Calculated properties

crystal  symmetry  system  theory  cell volume per atom [Å³ per atom]  experiment
AuSi4P2  C2/m  -  SevenNet-0 (machine-learned potential)  17.2  -
zinc blende mercury sulfide  -  uniaxial strain ε = -3.6% along [111]  DFT (r2SCAN)  25.8  unstrained HgS (F-43m): volume = 25.05 Å³/atom (diffraction)
ZnHgSSe  P3m1  -3% biaxial strain parallel to (10-10)  vdW-DF-C09  23.3  -
ZnIn2GeO6  P4/mmm  -  MACE-MPA-0 (machine-learned potential)  11.4  -